Calculated properties

Crystal, Space group, Case, experiment, Functional, Remark, Result
MgAl₂H₈ (magnesium alanate), -, "freestanding sheet, +0.5% in-plane biaxial strain", -, GGA-PBEsol, -, ionization potential 7.72 eV
Na2Nb2O3S3, R3, -, -, GGA-PBE, -, electron effective mass 0.95 m_e
RuNi₃Si₄, "Pm, no. 6", -, -, GGA-PBE, -, density 6.412 g/cm³; mean distance to the nearest neighbour 2.324 Å; lattice constant a 5.445 Å; lattice constant b 3.072 Å; lattice constant c 6.030 Å; β of the conventional cell 90.13 °
HfZr₃O₈, "Pmm2, no. 25", -, -, PET-MAD-S 1.6 (machine-learned potential), -, volume 11.3 Å³/atom
Ga₂Ge₄O₁₁, "P1̄, no. 2", -, -, MACE-MPA-0+D3(BJ) (machine-learned potential), -, volume 14.8 Å³/atom
GeBi₂Te₄, -, freestanding sheet, -, GGA-PBEsol, -, ionization potential 5.15 eV
TaNbC, "P3m1, no. 156", ε_biax = +0.75% in the (0001) plane, -, PET-MAD-S 1.6 (machine-learned potential), -, volume 14.1 Å³/atom
CrSe₂ (chromium diselenide), "P3̄m1, no. 164", ε_biax = +3% in the (0001) plane, "CrSe2 (1H (trigonal prismatic) monolayer, P63/mmc): band gap = 0.75 eV (monolayer, film, nanostructure, scanning tunneling spectroscopy)", LDA, -, calculated band gap 0.00 eV
zinc-blende InP, F-43m, -, "formation enthalpy = -75 kJ/mol (298 K, thermochemical tables)", GGA-PBE, -, formation energy -0.24 eV/atom
cubic double perovskite BYNO, -, ε_biax = +1% in the (111) plane, "unstrained Ba2YNbO6 (Fm-3m): band gap = 3.8 eV (powder, diffuse reflectance)", GW (G0W0 from PBE), -, calculated band gap 4.26 eV
cubic perovskite calcium titanate, -, -, "CaTiO3 (Pnma): volume = 11.18 Å³/atom (298 K, diffraction)", r²SCAN, -, volume 11.5 Å³/atom
ScAuGe, P42/mmc, -, -, SCAN, -, density of states within about 0.4 eV of the Fermi level 0.612 states/eV per atom
ZnGeTi2O6, R3, -, -, GGA-PBEsol, -, electron effective mass 1.71 m_e
germanium-III, -, -, volume = 20.45 Å³/atom (diffraction), GGA-PBE, -, volume 21.6 Å³/atom
GeSi₄C₅, "Cm, no. 8", "+3% uniaxial deformation along [010], cell otherwise fixed", -, RPBE+D3, -, calculated band gap 1.33 eV
CdSnO₂, "P4mm, no. 99", -, -, PBE+D3(BJ), doubtful, lattice constant c 4.326 Å
Ga₂AlB₂N₅, "Imm2, no. 44", -, -, HSE06@PBE, -, calculated band gap 4.18 eV
rutile GeO2, P42/mnm, started as Pnnm, band gap = 4.68 eV (rutile), HSE06@PBE, -, calculated band gap 3.42 eV
Li₂Ca₄HgCd, "R3̄m, no. 166", -, -, GGA-PBE, -, calculated band gap 0.00 eV
alpha-vanadium pentoxide, "Pmmn, no. 59", -, highest zone-centre phonon = 992 cm⁻¹ (Raman spectroscopy), PBE+D3(BJ), without LO-TO splitting, highest zone-center phonon 1036 cm-1
Sn₃Ge₃Si₆N₁₆, "P1, no. 1", -, -, GGA-PBEsol, -, electron effective mass 0.34 m_e
HgZnSiS₄, "I4̄, no. 82", -, -, MS2, -, hole mass (harmonic mean over directions) 0.823 m_e
PdTe₂ (palladium ditelluride), "P3̄m1, no. 164", under an applied pressure of 8 GPa, PdTe2 (P-3m1) at ambient pressure: melting point = 1025 K, r²SCAN, -, density of states within about 0.2 eV of the Fermi level 0.427 states/eV per atom; mean Fermi velocity 7.558 10⁵ m/s; melting point 1234 K
TaNb₃VN₅, "R3m, no. 160", under an applied pressure of 4 GPa, -, optB88-vdW, -, density of states within about 0.2 eV of the Fermi level 0.567 states/eV per atom